DFT results

When Ni2Rh (#63) is calculated with r2SCAN, the ΔEf is 0.01 eV/atom.
When TcSi (P213) is calculated with r2SCAN, the ΔEf is -0.52 eV/atom.
We ran r2SCAN on ZrRhGe (#62) and found that its ΔEf is -1.00 eV/atom.
We ran r2SCAN on Hf2BN (#63) and found that its ΔEf is -1.34 eV/atom.
Experimentally, ThC (Fm-3m) has a formation enthalpy of -123.8 kJ/mol (face-centred cubic, 298 K). We ran r2SCAN on B1 thorium monocarbide and found that its ΔEf is -0.41 eV/atom.
We ran r2SCAN on CdBeS2 (#33) and found that its ΔEf is -0.98 eV/atom.
We ran r2SCAN on Sc7SiS5 (Cmcm) and found that its ΔEf is -1.78 eV/atom.
Experimentally, InN (P63mc) has a formation enthalpy of -4.8 kcal/mol, or -0.104 eV/atom (298 K). We ran r2SCAN on cubic indium nitride and found that its ΔEf is -0.09 eV/atom.
When Zr3NbC4 (Pm-3m) is calculated with r2SCAN, the ΔEf is -0.91 eV/atom.
When tantalum monoboride (TaB) (#63) is calculated with r2SCAN, the ΔEf is -0.88 eV/atom.
When MnFe3Si4 (R3) is calculated with r2SCAN, the ΔEf is -0.28 eV/atom.
When InNbO3 (R-3) is calculated with r2SCAN, the ΔEf is -2.29 eV/atom.
We ran r2SCAN on Hf3SnO8 (#2) and found that its ΔEf is -3.28 eV/atom.
When MgTaN2 (#194) is calculated with r2SCAN, the ΔEf is -1.30 eV/atom.
When Cs2GeO2Se (#57) is calculated with r2SCAN+rVV10, the ΔEf is -1.57 eV/atom.
We ran r2SCAN on barium tetratitanate (BaTi4O9) (#59) and found that its ΔEf is -3.39 eV/atom.
We ran r2SCAN+rVV10 on GaGeSe (#166) and found that its ΔEf is -0.44 eV/atom.
We ran r2SCAN on TiTaC2 (#141) and found that its ΔEf is -0.91 eV/atom.
When Cd3Te2S (#156) is calculated with r2SCAN, the ΔEf is -0.60 eV/atom.
We ran r2SCAN on Zr3SiO8 (#121) and found that its ΔEf is -3.54 eV/atom.
Experiment gives ScAl3 (Pm-3m) a formation enthalpy of -174 kJ/mol (L12 ordered cubic, 300 K). We ran r2SCAN on L12 scandium trialuminide and found that its ΔEf is -0.48 eV/atom.
Measurements on CaSi2 (R-3m) find a formation enthalpy of -151 kJ/mol, or -0.522 eV/atom (C12, 298 K). We ran r2SCAN on 6R-CaSi2 (R-3m) and found that its ΔEf is -0.43 eV/atom.
We ran r2SCAN on La2Ga6Al (#164) and found that its ΔEf is -0.58 eV/atom.
We ran r2SCAN on La8PbGe5 (I-4) and found that its ΔEf is -0.94 eV/atom.
We ran r2SCAN on Nb4V2Si5 (#72) and found that its ΔEf is -0.68 eV/atom.
We ran r2SCAN on Hf6Zn6N (#227) and found that its ΔEf is -0.55 eV/atom.
We ran r2SCAN on Ti5CN4 (#166) and found that its ΔEf is -1.76 eV/atom.
In experiments on ZnMoO4 (P-1), the formation enthalpy is -1139.7 kJ/mol. When triclinic zinc molybdate is calculated with r2SCAN, the ΔEf is -1.98 eV/atom.
When BaMg3Ge2 (#12) is calculated with r2SCAN, the ΔEf is -0.46 eV/atom.
We ran r2SCAN+rVV10 on Ca3Al2As4 (#15) and found that its ΔEf is -1.15 eV/atom.
When LuNiAl (#189) is calculated with r2SCAN, the ΔEf is -0.63 eV/atom.
When SrTi2Sb2O (#123) is calculated with r2SCAN, the ΔEf is -1.53 eV/atom.